{"compound": "TiIrSi", "space_group": "Pnma", "system": "Co substituting for Ti, 1 in 8", "method": "r²SCAN", "N(E) within ~0.4 eV of E_F [states/eV per atom]": 0.552, "spin polarization near the Fermi level [%]": 6.43, "M_tot per cell [μ_B]": 1.764, "largest single-site spin moment (m_max) [μ_B]": 1.719}
{"compound": "Ga3Rh2Sr2", "space_group": "C2/m", "system": "Ir_Rh, 1 of 8 replaced", "method": "HISS", "remark": "doubtful: the cells may differ in a second way, such as a distortion that only some of them made, so their differences needn't come from the stated change", "N(E) within ~0.4 eV of E_F [states/eV per atom]": 0.298}
{"compound": "InNi2Te", "space_group": "Pbcm", "system": "neutral V_Te, 32-atom simulation cell", "method": "LDA", "N(E) within ~0.4 eV of E_F [states/eV per atom]": 0.611}
{"compound": "WNbTa2S8", "space_group": "P3m1", "system": "Se_S (site 4 of 8), 1 of 32 replaced", "method": "optB88-vdW", "remark": "doubtful: the cells may differ in a second way, such as a distortion that only some of them made, so their differences needn't come from the stated change", "N(E) within ~0.4 eV of E_F [states/eV per atom]": 0.495}
{"compound": "Ga2Au3Ba", "space_group": "P6/mmm", "system": "neutral V_Au, 36-atom simulation cell", "method": "HSE06", "N(E) within ~0.4 eV of E_F [states/eV per atom]": 0.403}
{"compound": "In2Pt5Rh", "space_group": "Pbam", "system": "neutral Pt_Rh, 32-atom simulation cell", "method": "HISS", "N(E) within ~0.4 eV of E_F [states/eV per atom]": 0.536}
{"compound": "Ga2Fe6B", "space_group": "P31m", "method": "LDA", "N(E) within ~0.4 eV of E_F [states/eV per atom]": 0.859, "spin polarization near the Fermi level [%]": -35.00, "largest single-site spin moment (m_max) [μ_B]": 2.254}
{"compound": "In3SbSe2", "space_group": "I4/mmm", "system": "neutral V_Sb, 30-atom simulation cell", "method": "HSE06", "N(E) within ~0.4 eV of E_F [states/eV per atom]": 0.237}
{"compound": "B6N3P2As", "space_group": "P3m1", "system": "neutral P_B (site 5 of 6), 48-atom simulation cell", "method": "GFN1-xTB (tight binding)", "N(E) within ~0.4 eV of E_F [states/eV per atom]": 0.025}
{"compound": "AuAgPdCr", "space_group": "Pmmm", "method": "PBEsol", "N(E) within ~0.4 eV of E_F [states/eV per atom]": 0.635, "spin polarization near the Fermi level [%]": 76.03, "G_VRH [GPa]": 56.14, "modulus of elasticity (Hill average) [GPa]": 150.2, "largest single-site spin moment (m_max) [μ_B]": 3.619, "ΔE_mix vs. P4/mmm CrPdAu2 and P4/mmm CrPdAg2 [meV/atom]": -17.46}
{"compound": "Pd9AgZn2", "space_group": "P4/mmm", "system": "neutral Zn vacancy, 48-atom cell", "method": "r²SCAN", "N(E) within ~0.4 eV of E_F [states/eV per atom]": 0.845}
{"compound": "Ca2Mg5Y", "space_group": "I4/mmm", "system": "neutral H interstitial, 32-atom cell", "method": "HSE12s", "N(E) within ~0.4 eV of E_F [states/eV per atom]": 0.552}
{"compound": "Y2La2O", "space_group": "P4/mmm", "system": "Lu_Y (14-fold site), 1 of 12 replaced", "method": "PBEsol", "N(E) within ~0.4 eV of E_F [states/eV per atom]": 0.985}
{"compound": "Ga8Ru3Y3", "space_group": "C2/m", "method": "LDA", "N(E) within ~0.4 eV of E_F [states/eV per atom]": 0.540}
{"compound": "Zn7Ag2Ca3", "space_group": "C2/m", "system": "neutral V_Ca (20-fold site), 36-atom simulation cell", "method": "HSE12s", "N(E) within ~0.4 eV of E_F [states/eV per atom]": 0.387}
{"compound": "UBi", "space_group": "Fm-3m", "method": "PBEsol", "N(E) within ~0.4 eV of E_F [states/eV per atom]": 3.508, "spin polarization near the Fermi level [%]": 87.48, "largest single-site spin moment (m_max) [μ_B]": 2.385, "measured": "ordered moment 3 μB (for U)"}
{"compound": "Zr2TiTe6", "system": "neutral Te vacancy (next to 2 Ti and 1 Zr) in a sheet, 27-atom cell", "method": "PBEsol", "N(E) within ~0.4 eV of E_F [states/eV per atom]": 0.530}
{"compound": "Mn6MoCr3V2", "space_group": "I4mm", "method": "PBEsol", "N(E) within ~0.4 eV of E_F [states/eV per atom]": 1.256, "ΔE_mix vs. P4/mmm VCr2Mn3 and P4/mmm VMo2Mn3 [meV/atom]": 8.512}
{"compound": "AlIn2Mg9", "space_group": "P4/mmm", "method": "HSE12", "N(E) within ~0.4 eV of E_F [states/eV per atom]": 0.330}
{"compound": "Pd3S", "space_group": "Cmcm", "system": "P_S, x_P = 25%", "method": "WC", "N(E) within ~0.4 eV of E_F [states/eV per atom]": 0.597}
{"compound": "Pt10Na3Si5", "space_group": "R32", "system": "Ag_Pt (site 1 of 3), 1 of 20 replaced", "method": "PBEsol", "N(E) within ~0.4 eV of E_F [states/eV per atom]": 0.307}
{"compound": "4Hb-tantalum disulfide", "system": "Al_Ta (site 1 of 2), 1 of 12 replaced", "method": "LDA", "N(E) within ~0.4 eV of E_F [states/eV per atom]": 0.499}
{"compound": "ZnPd8Mg2", "space_group": "P4/mmm", "system": "Pt_Pd (site 1 of 3), 1 of 32 replaced", "method": "PBEsol", "N(E) within ~0.4 eV of E_F [states/eV per atom]": 0.733}
{"compound": "Ta3HfSb4", "space_group": "R3", "method": "r2SCAN+SOC", "N(E) within ~0.4 eV of E_F [states/eV per atom]": 0.570, "ΔE_mix vs. P213 HfSb and P213 TaSb [meV/atom]": 0.542}